Computed values

Q: What does r²SCAN give for the Sr-In compound Sr2In (space group Cmcm)?
A: The volume is 40.3 Å³/atom.

Q: What does r²SCAN give for the Mg-Cu compound Mg2Cu (space group Fddd)?
A: The volume is 17.7 Å³/atom.
As measured, it has a volume of 18.22 Å³/atom (diffraction).

Q: What does r²SCAN give for strontium zinc ruthenium oxide (Sr3ZnRu2O9) (space group P-3m1)?
A: The volume is 12.2 Å³/atom.

Q: What does r2SCAN+rVV10 give for Cs2SbCl7 (space group Fm-3m)?
A: The volume is 31.9 Å³/atom.

Task: estimate the r²SCAN result for the Sr-Zn-Al compound Sr2Zn5Al (space group Cmcm).
Answer: volume 21.9 Å³/atom

Task: estimate the r²SCAN result for Ce3Y2PuS6 (space group C2/m).
Answer: volume 22.9 Å³/atom

Q: What does r²SCAN give for Ti4Ni4Ge7 (space group I4/mmm)?
A: The volume is 14.0 Å³/atom.

Q: What does r2SCAN+rVV10 give for Cs4PoO4 (space group P-1)?
A: The volume is 25.9 Å³/atom.

Q: What does r2SCAN+rVV10 give for barium chromium uranium sulfide (Ba3CrU2S9) (space group P-3m1)?
A: The volume is 25.4 Å³/atom.

Task: estimate the r²SCAN result for Pt2CuIn (space group P4/mmm).
Answer: volume 15.4 Å³/atom

Q: What does r2SCAN+U+rVV10 give for rubidium copper manganese bromide (Rb3CuMn2Br9) (space group P-3m1)?
A: The volume is 28.8 Å³/atom.

Q: What does r2SCAN+rVV10 give for potassium yttrium protactinium sulfide (KYPaS4) (space group Imma)?
A: The volume is 29.5 Å³/atom.

Q: What does r²SCAN give for Rh5GeB2 (space group Immm)?
A: The volume is 12.4 Å³/atom.

Task: estimate the r²SCAN result for silver indium fluoride (Ag6InF12) (space group R-3).
Answer: volume 14.8 Å³/atom

Q: What does r2SCAN+U give for Fe10O11 (space group P-1)?
A: The volume is 10.3 Å³/atom.

Task: estimate the r2SCAN+rVV10 result for rubidium cerium indium selenide (Rb4Ce3InSe8) (space group R-3m).
Answer: volume 31.9 Å³/atom